DFT results

GaSc2N3 (P-3m1) / r2SCAN / net moment: 0.00 μB/atom
Al2VLa (Cmcm) / r2SCAN / volume: 22.6 Å³/atom
Sc3O4 (P321) / r2SCAN / net moment: 0.00 μB/atom
LaCuO3 (R-3c), start: r²SCAN / spin-polarised G₀W₀@r2SCAN (with PBEsol+U's spin-orbit coupling added) / band gap by G0W0 from r2SCAN with spin-orbit coupling: 1.15 eV / splitting of the conduction edge between the spins by G0W0 from r2SCAN with spin-orbit coupling: 0.00 eV / margin from the conduction edge up to the lowest empty d level by G0W0 from r2SCAN with spin-orbit coupling: 0.00 eV
hexagonal CoO / r2SCAN+U / density: 5.21 g/cm³; vs lab value: CoO (phase not stated): density = 6.45 g/cm³ (cubic)
Nb4RuBa3LiO15 (Cm) / PBEsol+DMFT at 600 K, paramagnetic / mass enhancement by DMFT: 2.55 / electronic heat capacity coefficient γ by DMFT, per formula unit: 23.6 mJ/(mol K²) / largest instantaneous local moment along one axis by DMFT: 1.49 μB / paramagnet's largest lasting local moment along one axis by DMFT: 0.77 μB / paramagnet's gap by DMFT: 0.0 eV
Pd2O(SO4) (P-1) / r2SCAN+rVV10 / density: 4.77 g/cm³ / energy above competing phases: 69 meV/atom / cohesive energy: 4.18 eV/atom
L10 AlMn(101) slab / r2SCAN / surface energy: 1.61 J/m2
AlGaP2 (P-4m2) / derived from r2SCAN and from AFQMC on cohesion (with the RPA's size correction) / cohesive energy by AFQMC per volume: 0.198 eV/Å³
Zr3Nb2Sn2Si (Cmcm) / r2SCAN / bulk modulus: 137 GPa
Rh6CoFe7(107) slab (P4/mmm) / r2SCAN / surface energy: 2.15 J/m2
CuCoB2O5 (P21/c) / r2SCAN+U / energy of formation: -1.92 eV/atom
TiS (P-6m2) / r2SCAN / volume: 14.8 Å³/atom; vs lab value: TiS (R-3m): volume = 14.86 Å³/atom (diffraction)
Au3Mn2Si (Cmcm) / r2SCAN / volume: 17.4 Å³/atom
ZnHgS2(102) slab (I-42d) / r2SCAN+rVV10 / ionization energy: 6.06 eV
AlLiHO (Cm) / r2SCAN+rVV10 / energy of formation: -1.60 eV/atom
Mg4VO5 (P-3m1) / r2SCAN / shear modulus: 127 GPa / Young's modulus: 305 GPa
MgCu3Ge2O8 (P43212) / r2SCAN+U / volume: 10.3 Å³/atom
RuCuO2 (P21/m) / r2SCAN+U / bulk modulus: 162 GPa
Na7CsS20(011) slab (Pm) / r2SCAN / surface energy: 0.16 J/m2
L10 PdFe (P4/mmm) / OFR2 / largest atomic moment: 3.04 μB / magnetisation: 1.44 T / size of the spin polarisation at Fermi level: 57 % / lead of parallel spins over the best other order: 76 meV per magnetic atom; vs lab value: ordered moment = 3.01 μB (for Fe, extrapolated from room temperature to 0 K, by neutron diffraction); PdFe (L1_0, P4/mmm): saturation magnetisation = 1.382 T (298 K)
Cu2Mn (C2/m) / r2SCAN / bulk modulus: 128 GPa
Sr2LaMnGeF5 (P63mc) / r2SCAN+U / bulk modulus: 68 GPa
Pd2NiO5 (P-1) / r2SCAN+U / largest atomic moment: 1.64 μB / magnetisation: 0.00 T / lead of parallel spins over the best other order: -4 meV per magnetic atom